Calculated properties

orthorhombic KYPdO3 (space group Imm2), constrained to the KYCuO3 lattice | PBEsol | mean nearest-neighbour (NN) spacing 2.065 Å | mean distance d_avg of the 4 nearest atoms from the Pd site 1.991 Å
antifluorite Be2C, +3% [110] uniaxial strain | PBE | cell volume per atom 6.9 Å³ per atom [experimental value: unstrained Be2C (Fm-3m): volume 6.77 Å³/atom (diffraction)]
rhombohedral LaCrO3, -0.75% [0001] uniaxial strain | PBEsol | cell volume per atom 11.3 Å³ per atom [experimental value: unstrained LaCrO3 (R-3c): volume 11.79 Å³/atom (diffraction)]
monoclinic NbO2 (space group C2/m), +2.4% equibiaxial strain in (100), other strain components zero | r²SCAN | energy difference ΔE with respect to the unstrained lattice 16.77 meV atom⁻¹ | half-trace of the in-plane stress tensor (compression negative) 8.278 GPa
La2FeAlO6 (space group P4/mmm) | PBEsol (remark: doubtful: it includes the strain energy of another functional's geometry) | ΔH_f -2.95 eV per atom
zincblende GaBi, +1% strain along [110], no Poisson relaxation | rSCAN | electronic DOS in a window of about ±0.2 eV centered on the Fermi energy 0.065 states/eV per atom
pyrite-type CdSe2 (space group Pa-3), +2% biaxial strain in the (001) plane, other dimensions held | PBE | hole effective mass (harmonic mean over directions) 0.430 mₑ
hexagonal MoN (space group P6_3/mmc), (0001) plane strained biaxially by -2.4% | TPSS | electronic DOS in a window of about ±0.2 eV centered on the Fermi energy 0.344 states/eV per atom
orthorhombic RuIrCu6Al8 (space group Cmmm), +0.5% [100] uniaxial strain | MACE-MPA-0 (machine-learned potential) | energy difference ΔE with respect to the unstrained lattice 0.093 meV atom⁻¹ | uniaxial stress (tension positive) 0.449 GPa
hexagonal ordered W0.25Mo0.75Se2 (space group P-6m2), +1% [1-100] uniaxial strain | PBE+D3(BJ) | average lateral strain -0.178 %
hexagonal MgZn2O3 (space group P6_3mc) | HSE06@PBE | calculated energy band gap 3.08 eV [experimental value: MgZn2O3 (alloy, P63mc): band gap 3.99 eV (film, optical transmission)]
ordered Ta0.75Nb0.25S2, 2D sheet, biaxial strain ε_∥ = +1% | PBEsol | mean nearest-neighbour (NN) spacing 2.464 Å | thickness between the outermost atoms 3.114 Å | shortest S–neighbor distance in the first coordination shell 2.458 Å | longest S–X distance (X = first-shell neighbor) 2.485 Å
orthorhombic Ti2CN (space group Pmm2), (100) plane strained biaxially by +2.4% | r²SCAN | electronic DOS in a window of about ±0.2 eV centered on the Fermi energy 0.635 states/eV per atom | average band velocity magnitude at E_F 2.406 10⁵ m/s | energy difference ΔE with respect to the unstrained lattice 18.71 meV atom⁻¹ | half-trace of the in-plane stress tensor (compression negative) 11.70 GPa
HfGeO4 (space group P-4m2) | PBE (remark: doubtful: it includes the strain energy of another functional's geometry) | ΔH_f -2.26 eV per atom
CsKAgAuCl6 (space group P42/mmc) | PET-OMat-S (machine-learned potential) (remark: without LO-TO splitting) | maximum zone-center phonon frequency (no LO-TO splitting) 248 1/cm
ordered WS1.5Se0.5, 2D sheet | PBEsol | mean nearest-neighbour (NN) spacing 2.418 Å | thickness between the outermost atoms 3.290 Å | a 3.177 Å | b lattice parameter 5.496 Å | mean distance d_avg of the 6 nearest atoms from the W site 2.431 Å
ScMn2AlAs (space group I4mm), spins alternating (110) planes | PBEsol | density 5.559 g/cc | mean nearest-neighbour (NN) spacing 2.491 Å
CdTeMoO6, 2D sheet | LDA | EA 5.10 eV
orthorhombic Sb2Te3 (space group Pnma), (100) plane strained biaxially by +1% | PBE+D3(BJ) | a 12.35 Å | b lattice parameter 4.259 Å | cell parameter along the c axis 12.14 Å | density 6.514 g/cc | mean nearest-neighbour (NN) spacing 2.910 Å | shortest Te–neighbor distance in the first coordination shell 2.851 Å [experimental value: unstrained Sb2Te3 (R-3m): density 6.5 g/cm³ (300 K)]
rhombohedral H3Cu2O3Cl (space group R-3m), (10-10) plane strained biaxially by +2.4% | r²SCAN | cell volume per atom 10.6 Å³ per atom [experimental value: unstrained H3Cu2O3Cl (R-3m): volume 10.50 Å³/atom (diffraction)]
Mn4Hf2Si5 (space group Ibam) | PBE | a 7.507 Å | b lattice parameter 15.75 Å | cell parameter along the c axis 5.020 Å
tetragonal Sr2CuO2I2 (space group I4/mmm), -2.4% [110] uniaxial strain | PBE+D3(BJ) | energy difference ΔE with respect to the unstrained lattice 4.669 meV atom⁻¹ | uniaxial stress (tension positive) -2.697 GPa
SnGe7Se8 (space group Cm), +1% uniaxial strain along [100] | rev-vdW-DF2 | longest Sn–X distance (X = first-shell neighbor) 2.813 Å | average lateral strain -0.281 %
tetragonal ordered CuGa0.5Al0.5Te2 (space group I-4) | PBEsol (remark: doubtful) | electron band mass 0.20 mₑ